Simulation summary

TiSrF5 (P212121) / r2SCAN (remark: the magnetic order is undecided) / maximum local magnetic moment 0.67 μB / μ_0M 0.12 T
InVCl3 (P63/mmc) / r2SCAN+rVV10 / maximum local magnetic moment 2.35 μB / μ_0M 0.00 T / min(E_non-FM) − E_FM -167 meV per magnetic atom
MnSrO3 (C2221) / PBEsol / maximum local magnetic moment 2.15 μB / μ_0M 0.00 T / min(E_non-FM) − E_FM -176 meV per magnetic atom [experiment: ordered moment 2.27 μB (for Mn, at a low temperature, by neutron diffraction, on a powder)]
Fe4Ti3Ge4 (Immm) / r2SCAN / maximum local magnetic moment 2.38 μB / μ_0M 0.00 T / abs((N_↑ − N_↓)/(N_↑ + N_↓)) at E_F 0.0 % / min(E_non-FM) − E_FM -21 meV per magnetic atom
Mn2PbO4 (Ama2) / r2SCAN+U+rVV10 / maximum local magnetic moment 3.26 μB / μ_0M 0.00 T / min(E_non-FM) − E_FM -18 meV per magnetic atom
PtCoLi4O6 (C2) / r2SCAN+U (remark: the magnetic order is undecided) / maximum local magnetic moment 1.11 μB / μ_0M 0.11 T / min(E_non-FM) − E_FM 0.0 meV per magnetic atom
MnTlF4 (C2/c) / r2SCAN+U+rVV10 (remark: the magnetic order is undecided) / maximum local magnetic moment 3.29 μB / μ_0M 0.53 T / min(E_non-FM) − E_FM 0.0 meV per magnetic atom [experiment: MnTlF4 (phase not stated): ordered moment 3.13 μB (for Mn, 1.34 K, neutron powder diffraction)]
Fe3NaO6 (R3) / r2SCAN / maximum local magnetic moment 3.67 μB / μ_0M 0.35 T / min(E_non-FM) − E_FM -162 meV per magnetic atom
RuLuCa2O6 (P21/c) / r2SCAN / maximum local magnetic moment 1.59 μB / μ_0M 0.00 T / min(E_non-FM) − E_FM -27 meV per magnetic atom
tetragonal MoFeSr2O6 (I4/m) / r2SCAN / maximum local magnetic moment 3.74 μB / μ_0M 0.38 T / abs((N_↑ − N_↓)/(N_↑ + N_↓)) at E_F 100 % / min(E_non-FM) − E_FM 116 meV per magnetic atom [experiment: saturation magnetisation 0.339 T (tetragonal double perovskite, low temperature)]
Ti2BaOTe2 (P4/mmm) / r2SCAN / maximum local magnetic moment 0.82 μB / μ_0M 0.00 T / abs((N_↑ − N_↓)/(N_↑ + N_↓)) at E_F 0.0 % / min(E_non-FM) − E_FM -109 meV per magnetic atom
NbCoTe2 (Pmna) / r2SCAN+rVV10 / maximum local magnetic moment 1.16 μB / μ_0M 0.00 T / abs((N_↑ − N_↓)/(N_↑ + N_↓)) at E_F 0.0 % / min(E_non-FM) − E_FM -8 meV per magnetic atom
rocksalt GdAs / PBE / maximum local magnetic moment 6.94 μB / μ_0M 1.59 T / abs((N_↑ − N_↓)/(N_↑ + N_↓)) at E_F 49 % / min(E_non-FM) − E_FM 1 meV per magnetic atom
Sr3N6C2 (P-1) / r2SCAN / maximum local magnetic moment 0.29 μB / μ_0M 0.00 T / min(E_non-FM) − E_FM -89.1 meV per magnetic atom
OsLa2KO6 (P21/c) / r2SCAN / maximum local magnetic moment 1.38 μB / μ_0M 0.00 T / min(E_non-FM) − E_FM -7 meV per magnetic atom
Ni2CoRe (Pmmn) / r2SCAN / maximum local magnetic moment 1.34 μB / μ_0M 0.00 T / abs((N_↑ − N_↓)/(N_↑ + N_↓)) at E_F 0.0 % / min(E_non-FM) − E_FM -73 meV per magnetic atom
AuNiFe6 (I4/mmm) / r2SCAN / maximum local magnetic moment 3.04 μB / μ_0M 2.09 T / abs((N_↑ − N_↓)/(N_↑ + N_↓)) at E_F 61 % / min(E_non-FM) − E_FM 142 meV per magnetic atom
RuSnF8 (P4/mmm) / r2SCAN / maximum local magnetic moment 1.62 μB / μ_0M 0.26 T / abs((N_↑ − N_↓)/(N_↑ + N_↓)) at E_F 53 % / min(E_non-FM) − E_FM 0.0 meV per magnetic atom
Y3GdS3 (Pm-3m) / r2SCAN / maximum local magnetic moment 7.01 μB / μ_0M 0.00 T / abs((N_↑ − N_↓)/(N_↑ + N_↓)) at E_F 0.0 % / min(E_non-FM) − E_FM -36 meV per magnetic atom
Sc5Pb3C (P63/mcm) / PBE / maximum local magnetic moment 0.25 μB / μ_0M 0.00 T / abs((N_↑ − N_↓)/(N_↑ + N_↓)) at E_F 0.0 % / min(E_non-FM) − E_FM -0.6 meV per magnetic atom
Mn2AgF5 (Imm2) / r2SCAN+U / maximum local magnetic moment 4.27 μB / μ_0M 0.00 T / min(E_non-FM) − E_FM -9 meV per magnetic atom
Fe9Co3O16 (P-4m2) / r2SCAN+U / maximum local magnetic moment 4.00 μB / μ_0M 1.04 T / min(E_non-FM) − E_FM -95 meV per magnetic atom
Tl2CuPdCl6 (P21) / r2SCAN+rVV10 (remark: the magnetic order is undecided) / maximum local magnetic moment 0.57 μB / μ_0M 0.05 T / min(E_non-FM) − E_FM 0.0 meV per magnetic atom
MnCaK2Cl6 (R-3) / r2SCAN+U (remark: the magnetic order is undecided) / maximum local magnetic moment 4.55 μB / μ_0M 0.20 T / min(E_non-FM) − E_FM 0.0 meV per magnetic atom